First-principles data

CsNiRhCl6 [P-31m]
functional: BEEF-vdW
magnetic moment: 0.19 μB/atom

Sr2Ni2SnSi3 [Cm], uniaxial strain ∥ [100]: -1.5%
functional: DFT-HSE06
density of states within about 0.4 eV of the Fermi level: 0.316 states/eV per atom
energy relative to the unstrained cell: 1.564 meV/atom
uniaxial stress, positive in tension: -1.692 GPa

Gd2AgZn [P4/mmm], -2% (001) biaxial strain
functional: SevenNet-0 (machine-learned potential)
energy relative to the unstrained cell: 3.643 meV/atom
mean in-plane stress, positive in tension: -1.214 GPa

MnMoP2 [P63/mmc]
functional: DFT-r2SCAN
elastic Debye temperature: 571.8 K

V2CrRh5 [Amm2], Amm2 chemical order, 100% hetero-pairs
functional: OFR2
remark: not the ground state
magnetic moment: 0.30 μB/atom

PtS2F2 [C2/m]
functional: DFT-HSE06
remark: doubtful: it includes the strain energy of another functional's geometry
formation energy: -0.39 eV/atom

Be2AlGaSi2P6 [P1]
functional: MACE-MPA-0 (machine-learned potential)
remark: without LO-TO splitting
highest zone-center phonon: 542 cm-1

Sr2NiO4 [Fd-3m]
functional: optB88-vdW
remark: doubtful: it includes the strain energy of another functional's geometry
formation energy: -1.92 eV/atom

LiNi3C [Pm-3m]
functional: SevenNet-l3i5 (machine-learned potential)
lowest optical phonon at the zone centre (negative if imaginary): 78.85 cm⁻¹

SnTa2O6 [C2/c]
functional: DFT-r2SCAN
formation energy: -2.77 eV/atom

Y3C2 [R-3m]
functional: DFT-PBEsol
lowest optical phonon at the zone centre (negative if imaginary): 62.05 cm⁻¹

Sr3Cu2Fe2O5S2 [I4/mmm], -2% biaxial strain in the (001) plane
functional: DFT-r2SCAN
strain normal to the (001) plane: 1.802 %

W3VS6Te2 [Imm2]
functional: r²SCAN-L
density of states within about 0.4 eV of the Fermi level: 0.315 states/eV per atom

Ti2MnPt2CoAl2 [P-4m2]
functional: N12
volume: 13.5 Å³/atom

B4P3As [R3m]
functional: GFN1-xTB (tight binding)
lowest optical phonon at the zone centre (negative if imaginary): 127.4 cm⁻¹

MgZnSiAl2 [I4mm], uniaxial strain ∥ [110]: +2%
functional: DFT-HSE06
computed band gap: 0.00 eV

InAl7As7P [Cm], -3% (100) biaxial strain
functional: DFT-r2SCAN
lattice constant a: 13.57 Å
lattice constant b: 3.908 Å
lattice constant c: 13.54 Å
density: 4.027 g/cm³
mean distance to the nearest neighbour: 2.405 Å
shortest distance from P to its first shell of neighbours: 2.340 Å

Cr2AgS4 [Fd-3m], spin-parallel state
functional: DFT-PBEsol
magnetic moment: 0.72 μB/atom

PdIn5 [P4/mmm], uniaxial strain ∥ [110]: +1.5%
functional: r²SCAN+rVV10
density of states within about 0.2 eV of the Fermi level: 0.350 states/eV per atom
energy relative to the unstrained cell: 0.860 meV/atom
uniaxial stress, positive in tension: 0.697 GPa

alpha-magnesium sesquicarbide
functional: PBEsol+D3
volume: 12.5 Å³/atom

K2ScH5 [P4/mmm], on the lattice of K2AlH5
functional: DFT-HSE06
elastic constant C33: 117.2 GPa
elastic constant C44: 16.05 GPa
Poisson's ratio (Hill average): 0.304
longitudinal speed of sound in a polycrystal: 5.651 km/s
transverse speed of sound in a polycrystal: 2.996 km/s
elastic Debye temperature: 399.7 K

C8H20Cl4Se2Sn [P21/c], at 0.5 GPa
functional: r²SCAN+D3(BJ)
volume: 11.2 Å³/atom
measured: C8H20Cl4Se2Sn (P21/c) at ambient pressure: volume 11.92 Å³/atom (120 K, diffraction)

Ir2Pd2SbAs [P4mm]
functional: DFT-r2SCAN
density of states within about 0.2 eV of the Fermi level: 0.142 states/eV per atom

Ta6MoW4Ir [Imm2]
functional: DFT-PBEsol
formation energy: -0.23 eV/atom